{"compound": "MgCd2Zn3O6", "space_group": "Pm", "system": "neutral Zn-on-Cd antisite (site 1 of 2), 24-atom cell", "method": "DD-RSH-CAM", "computed largest gap near E_F [eV]": 3.050, "computed gap between the highest occupied and lowest unoccupied levels [eV]": 3.050}
{"compound": "Ba3V2O8", "space_group": "R-3m", "method": "r²SCAN0", "computed largest gap near E_F [eV]": 6.637, "computed gap between the highest occupied and lowest unoccupied levels [eV]": 6.637, "lab value": "band gap 3.8 eV (powder, diffuse reflectance)"}
{"compound": "Ga2SbBi", "space_group": "P-4m2, no. 115", "system": "P_{Bi}, 1 of 8 replaced", "method": "HSEsol", "computed largest gap near E_F [eV]": 0.224, "computed gap between the highest occupied and lowest unoccupied levels [eV]": 0.224}
{"compound": "TlCoBiCl6", "space_group": "P312, no. 149", "system": "S_{Cl}, 1 of 18 replaced", "method": "r2SCAN", "remark": "doubtful", "computed largest gap near E_F [eV]": 0.797}
{"compound": "hexagonal tungsten trioxide", "space_group": "P6/mmm, no. 191", "system": "Pt_{W}, Pt doping level: 11.1%", "method": "PBEsol", "computed largest gap near E_F [eV]": 0.371, "computed gap between the highest occupied and lowest unoccupied levels [eV]": 0.000, "lab value": "WO3 (hexagonal, P6/mmm): band gap 2.74 eV (nanostructure, UV-vis diffuse reflectance)"}
{"compound": "Rb2Li4SbBi", "space_group": "Pmm2, no. 25", "system": "V_{Rb}[0] (site 2 of 2), calculated in a cell of 32 atoms", "method": "DSH", "remark": "doubtful: the k-mesh, or the interpolation on it, may be too coarse", "computed largest gap near E_F [eV]": 0.979, "M_tot per cell [μ_B]": 1, "maximum spin magnetic moment on a single atom [μ_B]": 0.096}
{"compound": "sapphire (alumina)", "system": "Fe_{Al}, 1 of 16 replaced", "method": "M05-2X", "computed largest gap near E_F [eV]": 8.636, "computed gap between the highest occupied and lowest unoccupied levels [eV]": 8.636, "M_tot per cell [μ_B]": 5, "maximum spin magnetic moment on a single atom [μ_B]": 4.349, "lab value": "undoped Al2O3 (α, R-3c): band gap 8.8 eV (300 K)"}
{"compound": "MnTa2F12", "system": "two-dimensional structure", "method": "r²SCAN+rVV10", "computed largest gap near E_F [eV]": 3.496, "computed gap between the highest occupied and lowest unoccupied levels [eV]": 3.496}